[MACE-MPA-0 (machine-learned potential)] SrIr2Si2 (P4/nmm) (remark: without LO-TO splitting): top optical phonon = 329 cm-1
[HSE] Ti3Al (P63/mmc): calculated gap between filled and empty levels = 0.000 eV
[r²SCAN] Ru6NiAl7 (R-3): lattice constant a = 11.11 Å, lattice constant c = 5.136 Å
[r²SCAN] Au5Zn2 (C2/c), (001) facet, film thickness 7.3 Å: surface energy = 0.86 J/m2
[r2SCAN+SOC] Ti5NbIr6 (Immm): density of states within about 0.4 eV of the Fermi level = 0.567 states/eV per atom
[rVV10] Li2ZnSi (P63/mmc), (0001) facet, film thickness 8.1 Å: surface energy = 0.52 J/m2
[GGA-PBEsol] KB3S5 (P1), As_S (site 2 of 5), 1/20 substitution: net spin moment of the cell = 0.999 μB, largest spin moment on one atom = 0.314 μB
[r²SCAN] Mg3MnSn2Br18 (P-1): net moment = 0.12 μB/atom
[HISS] Ir5Rh4 (Immm), (001) facet, film thickness 11.4 Å: calculated band gap = 0.00 eV
[optB86b-vdW+SOC] NbNi8 (I4/mmm): density of states within about 0.2 eV of the Fermi level = 1.282 states/eV per atom, largest spin moment on one atom = 0.124 μB, largest orbital moment on one atom, in size = 0.009 μB
[r²SCAN] Co2Cu5 (C2/m), (001) facet, film thickness 7.6 Å: mean distance to the nearest neighbour = 2.451 Å, distance between the film's outermost nuclei = 6.377 Å, shortest distance between two atoms = 2.432 Å
[GGA-PBEsol] BaAgBiS3 (P21/m), (001) facet, film thickness 8.8 Å: ionization energy = 5.31 eV
[r²SCAN] beta-osmium tetraphosphide (P-1): lattice constant a = 4.735 Å, lattice constant b = 7.176 Å, lattice constant c = 7.567 Å, density = 6.659 g/cm³, mean distance to the nearest neighbour = 2.212 Å, shortest distance between two atoms = 2.158 Å; vs experimental value: density = 6.73 g/cm³ (h (triclinic), 298 K, X-ray density)
[r2SCAN+SOC] Ba2CaPt7Al2 (C2/m), Ga_Al, 1/6 substitution: density of states within about 0.4 eV of the Fermi level = 0.376 states/eV per atom
[r2SCAN+rVV10] Ni2InTe (Pbcm), V_Te^{0}, periodic cell with 32 atoms: density of states within about 0.4 eV of the Fermi level = 0.565 states/eV per atom
[vdW-DF] gallium(II) selenide (P-6m2), Mg_Ga (site 1 of 2), 1/16 substitution: calculated widest gap near the Fermi level = 0.677 eV, calculated gap between filled and empty levels = 0.000 eV; vs experimental value: undoped GaSe (P-6m2): band gap = 2.0 eV (300 K)
[HSE] ordered GaP0.75Sb0.25 (Amm2), Ge_P (site 1 of 2), 16.7% Ge-doped: calculated gap between filled and empty levels = 0.000 eV
[HSE] CsAgRuBrCl5 (P1): net moment = 0.22 μB/atom
[r²SCAN] Ta3Si5C8 (P3m1), N_C (site 3 of 8), 12.5% N-doped: density of states within about 0.4 eV of the Fermi level = 0.299 states/eV per atom
[MACE-MPA-0 (machine-learned potential)] chalcopyrite copper gallium disulfide, Sn_Cu, 1/8 substitution: substitution energy = 1.81 eV
[r2SCAN+SOC] TiPt2 (Immm) (remark: doubtful: it includes the strain energy of another functional's geometry): energy of formation = -0.92 eV/atom
[HISS] Mg6CrS8 (Fm-3m): largest spin moment on one atom = 3.064 μB
[SevenNet-l3i5 (machine-learned potential)] ditungsten boride (I4/mcm), Re_W, 1/16 substitution: substitution energy = 0.28 eV
[r2SCAN+rVV10+SOC] Co2Ga2Ge (P-3m1): density of states within about 0.4 eV of the Fermi level = 0.615 states/eV per atom